Task: estimate the derived from the RPA on the spins' coupling (on r2SCAN+U's orbitals) result for Cr₃Al₃Li₄Sb₂O₁₆ in Cm, No. 8.
Answer: EFM − E_AFM for the lowest antiparallel configuration (RPA) 18 meV per magnetic atom

Task: estimate the AMSET (on r2SCAN's bands) result for HgCd4Te5 in R3m.
Answer: μn in the cell 1163.9 cm²/Vs and hole mobility μp in the solar cell 69.5 cm²/Vs

Q: What does r2SCAN+U give for alpha-cobalt(II) pyrophosphate?
A: The average volume per atom is 11.1 Å^3/atom.
In the lab, Co2P2O7 (C2/m) shows a volume of 11.36 Å³/atom (298 K, diffraction).

Task: estimate the the RPA on the bulk modulus (on r2SCAN's orbitals) result for Sc₄BiTe₃ in I4/mmm, No. 139.
Answer: bulk modulus K calculated within the RPA 65.2 GPa

Task: estimate the r²SCAN result for LaAsS₃ in Pna2₁, No. 33.
Answer: shear modulus of elasticity 20 GPa and Young's modulus of elasticity 53 GPa

Task: estimate the r²SCAN result for the (001) surface of Mn₂MgS₄ in I4₁/amd, No. 141.
Answer: surface energy per unit area 0.43 J/m^2

Q: What does r²SCAN give for MnTiH₄ in P4/mmm, No. 123?
A: The bulk modulus K is 91 GPa.

Task: estimate the r2SCAN+DMFT at 600 K with a fixed double counting, paramagnetic result for MnFeSi2 in P21.
Answer: energy gap from paramagnetic DMFT 0.0 eV, largest equal-time local moment along one axis in DMFT 1.85 μB and maximum single-axis long-lived local moment of the paramagnetic phase from DMFT 0.47 μB

Task: estimate the r²SCAN result for Ti₇Ga₂O₆ in C2/m, No. 12.
Answer: magnetic moment 0.00 μB per atom

Q: What does HSE give for LiNi3AlO5 in C2/m?
A: The calculated band-gap energy is 4.61 eV.

Q: What does r²SCAN give for the (121) surface of Co₂GdB₆ in Immm, No. 71?
A: The work function Φ is 4.41 eV.

Task: estimate the HSE result for TaNaRb₂Se₄ in Fddd, No. 70.
Answer: calculated band-gap energy 2.82 eV

Task: estimate the r²SCAN result for Ir₄Fe in I4/m, No. 87.
Answer: magnetic moment 0.00 μB per atom

Q: What does r²SCAN give for Sn₄Fe₄Zr₃ in Pnma, No. 62?
A: The E_f is -0.28 eV atom⁻¹.

Task: estimate the r²SCAN result for orthorhombic CaGe₂O₅.
Answer: ρ 5.08 g/cc, energy relative to the most stable decomposition products -12 meV per atom and cohesive energy of the solid 5.29 eV atom⁻¹
Measurements on CaGe2O5 (phase not stated) find a density of 4.86 g/cm³.

Task: estimate the HSE result for BaSbO2Cl in Cmcm.
Answer: calculated band-gap energy 3.98 eV

Task: estimate the r²SCAN result for FePt2Be in P4/mmm.
Answer: bulk modulus K 223 GPa

Task: estimate the diffusion Monte Carlo on cohesion (with LDA's fixed nodes) result for monoclinic sodium yttrium chloride.
Answer: diffusion Monte Carlo cohesive energy 3.872 eV atom⁻¹

Task: estimate the r2SCAN+DMFT at 600 K, paramagnetic result for Nb₄O₅ in P4₂/nmc, No. 137.
Answer: m*/m_band (DMFT) 1.13, γ_DMFT per f.u. 3.7 mJ/(mol K²), largest equal-time local moment along one axis in DMFT 1.56 μB, maximum single-axis long-lived local moment of the paramagnetic phase from DMFT 0.10 μB and energy gap from paramagnetic DMFT 0.0 eV

Task: estimate the r2SCAN with independent particles and HSE06's gap result for Ba₅B₃O₉Br in C222₁, No. 20 (gap: HSE06, wavelength: 589, thickness: 500).
Answer: spread of the absorption onset energy E_onset between polarisations 0.04 eV, optical absorption coefficient α at 589 nm 0.00 per μm, theoretical maximum solar cell efficiency for a film 500 nm thick 0.0 %, high-frequency dielectric constant ε∞ in the independent-particle approximation 3.08 and Abbe coefficient 50.9

Task: estimate the G0W0 with the Wannier-Mott model (from r2SCAN) result for BeMgTe₂ in I4̄2d, No. 122 (remark: with the binding by the Wannier-Mott model).
Answer: calculated G0W0+BSE optical gap 3.51 eV and energy of the lowest-lying direct excitonic state at the G₀W₀+BSE level 3.51 eV

Q: What does r²SCAN give for YLi₂S₃ in P1̄, No. 2?
A: The magnetic moment is 0.00 μB per atom.

Task: estimate the r²SCAN result for Al₂Cu₂Te₃S in C2, No. 5.
Answer: shear modulus of elasticity 29 GPa and Young's modulus of elasticity 76 GPa

Task: estimate the HSE result for FeSbO4 in I41md.
Answer: magnetic moment 0.00 μB per atom